Calculated properties

- Sc8As6Se (Fm-3m, cubic): r²SCAN, with independent particles film's extinction coefficient k at 193 nm 1.75, film's refractive index n at 193 nm 1.53
- La2PtO4 (I4/mmm, tetragonal): r²SCAN+rVV10 magnetic moment 0.00 μB/atom
- CaIn2P2 (P63/mmc): DFT-r2SCAN lattice thermal conductivity in its best direction at 300 K by the Boltzmann equation in r2SCAN 6.33 W/(m K)
- AgMg2GaTe4 (I-42m): r²SCAN+rVV10 volume 31.8 Å³/atom
- trititanium pentoxide (C2/m, monoclinic): DFT-r2SCAN bulk modulus 181 GPa
- Y3Rh2Si3 (Cmcm, orthorhombic): DFT-r2SCAN magnetic moment 0.00 μB/atom
- ScTiNi2Sn2 (P-4m2, tetragonal), spin-orbit: if heavy: Ziman's formula (on r²SCAN's electron-phonon coupling, with PBEsol's spin-orbit correction) rise of the phonon-limited resistivity with temperature at 300 K in r2SCAN, with any correction for spin-orbit coupling 0.371 % per K
- β-zinc diphosphide (P21/c, monoclinic): Boltzmann equation in the hybrid HSE06 share of the lattice thermal conductivity that is tunnelling between modes at 300 K by the Boltzmann equation in HSE06 0.85 %, ratio of the best direction's lattice thermal conductivity to the worst's at 300 K by the Boltzmann equation in HSE06 1.16, lattice thermal conductivity in its worst direction at 300 K by the Boltzmann equation in HSE06 16.98 W/(m K), mean width of the phonons, as a share of their frequency, at 300 K by the Boltzmann equation in HSE06 0.89 %, mean lattice thermal conductivity in HSE06 at 300 K 17.9 W/(m K) [lab value: ZnP2 (P41212): thermal conductivity = 14 W/(m K) (single crystal, 300 K)]